DFT results

Formula & Symmetry & Case & experiment & Functional & Remark & Mean electron mass [electron masses] \\
\hline
rhombohedral Mg1 O5 Zn4 & R3m & (0001) plane strained biaxially by +1.5% & - & LDA & - & 0.15 \\
cubic Mg4 Se3 Te1 & P-43m & - & - & TASK & - & 0.33 \\
rhombohedral Al2 O6 Sr1 Ti1 & R32 & - & - & PBEsol & doubtful & 1.52 \\
monoclinic Cd2 Ga1 In1 O8 Sc2 & C2/m & - & - & SCAN & - & 0.27 \\
YSc3Al4N8 & R-3m & - & - & PBE & - & 0.36 \\
cubic ZrO$_{2}$ & Fm-3m & 3 GPa & - & PBE & - & 0.80 \\
trigonal O4 Si1 Zr1 & P321 & - & - & r2SCAN & - & 0.72 \\
tetragonal Al1 La1 O6 Pb1 Ti1 & P4$_{2}$/mmc & - & - & SCAN & doubtful & 1.48 \\
orthorhombic As2 Cu3 I2 Ta1 & Cmm2 & (010) plane strained biaxially by +1.5% & - & PBE & - & 1.27 \\
orthorhombic Bi1 Nb1 O6 Sr2 & Pmm2 & - & - & PBEsol & - & 1.79 \\
trigonal Cd2 Mg6 S5 Se3 & P3m1 & (0001) plane strained biaxially by +1.5% & - & mBJ & - & 0.37 \\
monoclinic Al1 Cd1 Cl1 S2 & P2/m & - & - & PBEsol+D3(BJ) & - & 0.25 \\
tetragonal Al1 N4 Sc1 Y2 & P4mm & - & - & PBE & doubtful: the gap is so narrow that the bands may be inverted & 0.20 \\
orthorhombic Al1 O5 Sc1 Zr1 & Amm2 & 6 GPa & - & r2SCAN & doubtful & 2.72 \\
P4S5 & P21/m & - & - & PBEsol+D3(BJ) & - & 0.77 \\
cubic perovskite RbZnF$_{3}$ & Pm-3m & - & - & r2SCAN+D3(BJ) & - & 0.44 \\
monoclinic Al2 Mg3 N4 & C2/c & +1.2% uniaxial deformation along [100] & - & PBEsol & - & 0.27 \\
rock-salt RbI & Fm-3m & at 4.5 GPa & RbI (Fm-3m) at ambient pressure: electron mass = 0.365 mₑ (the bare band mass, the polaron's being 0.72) & PBEsol & - & 0.47 \\
rhombohedral Ge1 Mg2 O6 Ti1 & R3 & - & - & LAK & - & 1.66 \\
HfPtSi & F-43m & - & - & PBEsol & - & 1.04 \\
trigonal C1 Sn1 & P3m1 & - & - & revPBE & - & 0.08 \\
In8Te4Se3S & - & sheet, +0.75% biaxial strain in its plane & - & PBEsol & - & 0.18 \\
monoclinic Ge1 O8 Si3 & C2 & 9 GPa & - & PBEsol & - & 0.51 \\
rhombohedral Al1 In1 O3 & R3 & - & - & PBE & - & 0.28 \\
tetragonal Al2 P3 Tl1 & I-4m2 & - & - & LDA & - & 0.13 \\
monoclinic As3 O8 Y1 & Cm & - & - & LAK & - & 1.40 \\
rhombohedral Ag1 Au3 O2 & R-3m & - & - & PBEsol & - & 0.76 \\
tetragonal Mg1 O4 Sn1 Zn2 & P-42m & - & - & PBE & doubtful & 0.43 \\
orthorhombic Ge1 O6 Zr2 & C222 & constrained to the GeTi$_{2}$O$_{6}$ lattice & - & r2SCAN & - & 0.62 \\
defect chalcopyrite ZnGa$_{2}$S$_{4}$ & - & (001) in-plane biaxial strain of +2%, no out-of-plane cell relaxation & - & SCAN & - & 0.24 \\
baddeleyite-type TiO$_{2}$ & - & - & TiO2 (anatase, I41/amd): electron mass = 1 m_e (smallest effective mass, slightly oxygen-deficient) & PBE & doubtful & 2.39 \\
orthorhombic Cd4 S1 Se2 Te1 & Pmm2 & - & - & PBEsol & - & 0.05 \\